{"formula": "1T-SnSe2", "sg": "P-3m1", "case": "+3.38% shear strain between [11-20] and [0001]", "xc": "optB88-vdW", "theoretical VBM–CBM gap [eV]": 0.26, "observed": "unstrained SnSe2 (trigonal, P-3m1): band gap = 0.97 eV (indirect)"}
{"formula": "Ag2Cs2HfS4", "sg": "C222", "xc": "rev-vdW-DF2", "conduction-band effective mass [m_0]": 0.35}
{"formula": "Ir2LaZn2", "sg": "I4/mmm", "xc": "GGA-PBEsol", "c-axis resistivity–mean free path product [10⁻¹⁶ Ω m²]": 14.91}
{"formula": "AuBrCs3I", "sg": "Imm2", "xc": "HSE06 hybrid DFT", "volume [Å³ per atom]": 53.9}
{"formula": "AsGa6P5", "sg": "P-4m2", "xc": "B3PW91", "theoretical VBM–CBM gap [eV]": 2.57}
{"formula": "CsH4K3", "sg": "I4/mmm", "xc": "r2SCAN meta-GGA", "remark": "without LO-TO splitting", "ω_max(Γ) [cm⁻¹]": 698}
{"formula": "Al2NiPt", "sg": "I-4m2", "xc": "AM05", "density of states N(E) averaged over approximately EF ± 0.2 eV [states/eV per atom]": 0.244, "mean carrier speed at the Fermi energy [10⁵ m/s]": 7.603}
{"formula": "FeGa", "sg": "Cmcm", "xc": "GGA-PBEsol", "remark": "not the ground state; without LO-TO splitting", "ω_max(Γ) [cm⁻¹]": 294}
{"formula": "CNORb", "sg": "R3m", "xc": "HSE06 hybrid DFT", "calculated density [g cm⁻³]": 2.258, "⟨dNN⟩ [Å]": 1.641, "lattice parameter along the a axis [Å]": 4.454, "cell parameter along the c axis [Å]": 16.37, "⟨dNN⟩ (Rb site, 6-fold coordination) [Å]": 2.990}
{"formula": "Mg2N2Zn", "sg": "I4/mmm", "case": "uniaxial strain ∥ [100]: -2%", "xc": "r2SCAN meta-GGA", "volume [Å³ per atom]": 11.6}
{"formula": "Al6Ir4NbTa", "sg": "I4/mmm", "xc": "PET-OMat-S (machine-learned potential)", "volume [Å³ per atom]": 14.8}
{"formula": "Se6SiSn2", "sg": "R-3", "case": "using the Sn2GeSe6 cell parameters", "xc": "rVV10", "remark": "without LO-TO splitting", "ω_max(Γ) [cm⁻¹]": 304}
{"formula": "Ge3N4", "sg": "P31c", "xc": "DFT-LDA", "remark": "doubtful: it includes the strain energy of another functional's geometry", "formation enthalpy [eV per atom]": -0.46, "observed": "Ge3N4 (phase not stated): formation enthalpy = -65.3 kJ/mol (298 K)"}
{"formula": "AuBrCs2", "sg": "R3m", "xc": "PET-MAD-S 1.6 (machine-learned potential)", "elastic tensor component C44 [GPa]": 8.30, "Poisson's ratio from the Hill-averaged bulk and shear moduli": 0.277, "longitudinal acoustic velocity (polycrystalline average) [km/s]": 1.898, "vt (polycrystal) [km/s]": 1.055, "Debye temperature from elastic constants [K]": 96.51}
{"formula": "CO2", "sg": "R-3m", "case": "pressurized to 6 GPa", "xc": "QSGW", "remark": "doubtful: the step to a band edge, which was taken from another method's bands, may not hold here", "theoretical VBM–CBM gap [eV]": 11.75}
{"formula": "C3Ge5", "sg": "R3m", "xc": "r2SCAN meta-GGA", "theoretical VBM–CBM gap [eV]": 0.00}
{"formula": "MgS6Sr5", "sg": "C2/m", "xc": "SevenNet-0 (machine-learned potential)", "remark": "without LO-TO splitting", "ω_max(Γ) [cm⁻¹]": 255}
{"formula": "AlIn2O6Sc", "sg": "C2/m", "xc": "GGA-PBEsol", "reciprocal of the direction-averaged inverse hole effective mass [m_0]": 1.228, "arithmetic mean of the Voigt and Reuss shear moduli [GPa]": 89.04, "E_VRH [GPa]": 229.1, "Poisson's ratio from the Hill-averaged bulk and shear moduli": 0.287, "longitudinal acoustic velocity (polycrystalline average) [km/s]": 7.043}
{"formula": "8H-CSi", "case": "pressurized to 4 GPa", "xc": "MEAM (force field)", "volume [Å³ per atom]": 10.2, "observed": "CSi (8-layer polytype, P63mc) at ambient pressure: volume = 10.34 Å³/atom (diffraction)"}
{"formula": "Cu3Hf", "sg": "Pm-3m", "xc": "GGA-PBEsol", "remark": "without LO-TO splitting", "ω_max(Γ) [cm⁻¹]": 179}
{"formula": "AgBr4Cs3", "sg": "Pm-3m", "xc": "DFT-LDA", "volume [Å³ per atom]": 38.5}
{"formula": "HfLa2N2O4Zr", "sg": "C2", "xc": "MS1", "remark": "doubtful: it includes the strain energy of another functional's geometry", "formation enthalpy [eV per atom]": -2.94}
{"formula": "InLuN2", "sg": "I41/amd", "xc": "GGA-PBEsol", "remark": "doubtful", "static dielectric constant κ": 40.5}
{"formula": "Ba2Cd2Cu2S5", "sg": "C2/m", "case": "uniaxial strain ∥ [001]: +2%", "xc": "HSE06 hybrid DFT", "theoretical Eg^dir [eV]": 2.190, "observed": "unstrained Ba2Cd2Cu2S5 (C2/m): band gap = 2.21 eV (UV-vis diffuse reflectance)"}